Simulation summary

With SCAN, we obtain for delafossite copper indium oxide (R-3m, rhombohedral) a mean atomic volume of 13.7 Å^3/atom. Experimentally, it has a volume of 13.60 Å³/atom (diffraction).
With PET-OMat-S (machine-learned potential), we obtain for rhombohedral MnS (manganous sulfide) (R-3m, rhombohedral) (+1.2% isotropic strain within the (0001) plane) a mean atomic volume of 15.7 Å^3/atom. Experiment gives unstrained MnS (F-43m) a volume of 21.95 Å³/atom (diffraction).
Calculations on diamond-cubic Ge (Fd-3m) with GFN1-xTB (tight binding) yield a B0 of 69 GPa. Experiment gives Ge (Fd-3m) a bulk modulus of 77 GPa (experimental reference value).
Calculations on trigonal ordered Hg0.25Zn0.75S0.75Se0.25 (P3m1, trigonal) (+3% uniaxial deformation along [1-100], cell otherwise fixed) with MACE-MPA-0 (machine-learned potential) yield a strain energy of 5.603 meV/atom and a uniaxial stress (+ tensile, − compressive) of 2.578 GPa.
Calculations on orthorhombic MoNb2O8Ti (Pmmm, orthorhombic) with DFT-PBE yield a D(E) averaged from about 0.4 eV below to about 0.4 eV above EF of 0.490 states/eV per atom, a spin polarisation of the electronic states near the Fermi level of 16.12 % and a maximum site-projected spin moment of 0.672 Bohr magnetons.
With PET-OMAD-S (machine-learned potential), we obtain for tetragonal AsBrNa4 (I4/mmm, tetragonal) (-2% isotropic strain within the (001) plane) a strain energy of 3.178 meV/atom and an avg. in-plane stress (+ = tension) of -0.930 GPa.
With PET-OMat-S (machine-learned potential), we obtain for hexagonal ordered Hf0.5Zr0.5N (P-6m2, hexagonal) a mean atomic volume of 11.9 Å^3/atom.
Calculations on cubic GeO3Zr (Pm-3m, cubic) with DFT-PBEsol yield a mean atomic volume of 13.7 Å^3/atom.